Benchmark for KCuCl3 (P21/c)

### Volume
| source | value | notes |
|---|---|---|
| measured | 24.06 Å³/atom | diffraction |
| PBE | 28.68 Å³/atom | calculated |

### Formation energy
| source | value | notes |
|---|---|---|
| measured | -667 kJ/mol, or -1.38 eV/atom | formation enthalpy, single crystal, 298.15 K |
| PBE | -1.149 eV/atom | calculated |

### Density
| source | value | notes |
|---|---|---|
| measured | 2.86 g/cm³ | monoclinic |
| PBE | 2.42 g/cm³ | calculated |